Calculated properties

compound & symmetry & case & functional & remark & result & observed \\
\hline
Al$_2$Cu$_6$CoRh$_3$ & Cm, no. 8 & - & DFT (PBEsol) & - & magnetic moment 0.19 μB per atom & - \\
PbZrMg$_2$O$_6$ & R3, no. 146 & lattice fixed to that of Mg$_2$ZrSnO$_6$ & RS-DDH & - & calculated band gap 4.26 eV & - \\
Pd$_2$SmLiP$_2$ & P$\bar{3}$m1, no. 164 & - & PET-OMat-S (machine-learned potential) & without LO-TO splitting & highest zone-center phonon 366 cm⁻¹ & - \\
SrLi2Se2 & I41/amd & - & GW (G0W0@r²SCAN) & - & calculated smallest direct gap 4.053 eV & - \\
HfS6SnTi & #8 & - & HSE06+D3(BJ) & - & calculated smallest direct gap 1.646 eV & - \\
Al$_4$Ni$_5$Mo & P4/mmm, no. 123 & +1.5% equibiaxial strain in (001), other strain components zero & DFT (r2SCAN) & - & mean distance to the nearest neighbour 2.502 Å; shortest distance from Ni to its first shell of neighbours 2.475 Å; longest distance from Ni to its first shell of neighbours 2.978 Å & - \\
Zn$_8$La$_2$SrBa$_5$ & I4/mmm, no. 139 & - & DFT (r2SCAN) & - & formation energy -0.20 eV per atom & - \\
PdOsHf$_2$P$_2$ & P$\bar{4}$m2, no. 115 & - & hybrid DFT (HSE06) & - & calculated smallest direct gap 1.109 eV & - \\
Lu$_2$Hf$_2$O$_7$ (lutetium hafnate) & C2/m, no. 12 & - & DFT (r2SCAN) & - & hole mass (harmonic mean over directions) 1.720 m_e; median energy of the optical transitions 9.698 eV & - \\
LiIO$_3$ (lithium iodate) & P6$_3$, no. 173 & +1% [0001] uniaxial strain & DFT-LDA & - & volume 12.2 Å³ per atom & unstrained LiIO3 (P63): volume 13.44 Å³/atom (diffraction) \\
In12C2P3N & P1 & - & DFT (r2SCAN) & - & calculated band gap 0.00 eV & - \\
CoBa$_2$PO$_6$ & Fm$\bar{3}$m, no. 225 & spins antiparallel between neighbouring (001) planes & DFT (PBEsol) & - & magnetic moment 0.00 μB per atom & - \\
carbon dioxide phase I & - & [110] axis strained by +3%, remaining dimensions unchanged & HSE06+D3 & - & calculated smallest direct gap 8.520 eV & - \\
HfWTe$_4$ & Cm, no. 8 & - & rev-vdW-DF2 & - & density of states within about 0.2 eV of the Fermi level 0.662 states/eV per atom & - \\
C24H20O4 & P21/c & at 2 GPa & r²SCAN+D3(BJ) & - & volume 8.1 Å³ per atom & C24H20O4 (P21/c) at ambient pressure: volume 9.59 Å³/atom (270 K, diffraction) \\
NbTiMoCo & P4mm & on the lattice of HfTiMoCo & TASK & - & calculated band gap 0.00 eV & - \\
PdLaLi & P$\bar{6}$2m, no. 189 & lattice fixed to that of MgLaPd & DFT (r2SCAN) & - & density of states within about 0.2 eV of the Fermi level 0.592 states/eV per atom & - \\
RbCs$_3$OI$_2$ & Immm, no. 71 & +2% (001) biaxial strain & PET-OMat-S (machine-learned potential) & - & volume 48.9 Å³ per atom & - \\
TaAl$_2$N$_3$O & Immm, no. 71 & - & MACE-MPA-0 (machine-learned potential) & without LO-TO splitting & highest zone-center phonon 955 cm⁻¹ & - \\
GeSi$_{10}$C$_5$ & P3m1, no. 156 & under 4 GPa pressure & SevenNet-0 (machine-learned potential) & - & volume 12.7 Å³ per atom & - \\
AuAg$_7$ & C2/m, no. 12 & - & SevenNet-0 (machine-learned potential) & - & bulk modulus 95 GPa & - \\
Cr$_5$Ta$_4$Ti & P4/mmm, no. 123 & - & LAK & - & density of states within about 0.2 eV of the Fermi level 1.281 states/eV per atom & - \\
Na$_6$H$_2$ClF$_3$ & Cm, no. 8 & - & DFT (PBEsol) & - & formation energy -1.69 eV per atom & - \\
tetradymite Bi$_2$Te$_2$S & - & - & BEEF-vdW & - & volume 34.2 Å³ per atom & volume 32.29 Å³/atom (diffraction) \\
FeWV$_6$ & Amm2, no. 38 & - & SevenNet-l3i5 (machine-learned potential) & - & volume 13.3 Å³ per atom & - \\
Ge3S2Te4 & P3m1 & at 1 GPa & DFT-LDA & - & volume 23.3 Å³ per atom & - \\
Sn$_2$WS$_4$Se$_2$ & P$\bar{6}$m2, no. 187 & lattice fixed to that of WMo$_2$S$_4$Se$_2$ & r²SCAN+D3(BJ) & - & mean distance to the nearest neighbour 2.496 Å; mean distance from the Sn site to its 6 nearest neighbours 2.488 Å & - \\
Al$_4$Nb$_2$Gd & I4/mmm, no. 139 & - & PET-OMat-S (machine-learned potential) & - & elastic constant C44 63.11 GPa; Poisson's ratio (Hill average) 0.221; longitudinal speed of sound in a polycrystal 5.777 km/s; transverse speed of sound in a polycrystal 3.457 km/s; elastic Debye temperature 428.4 K & - \\
CdPb$_3$SeTe$_3$ & Cm, no. 8 & +3% (001) biaxial strain & B3LYP & - & calculated smallest direct gap 1.838 eV & - \\
La2NTeF & C2/m, No. 12 & lattice fixed to that of La2NSeF & hybrid DFT (HSE06) & - & calculated band gap 2.43 eV & - \\
Cs6TeSO8F2 & F-43m & +3% biaxial strain in the (111) plane & DFT (r2SCAN) & doubtful & hole mass (harmonic mean over directions) 4.633 m_e & - \\
AuBi & P63/mmc & - & DFT (r2SCAN) & - & density of states within about 0.2 eV of the Fermi level 0.379 states/eV per atom & - \\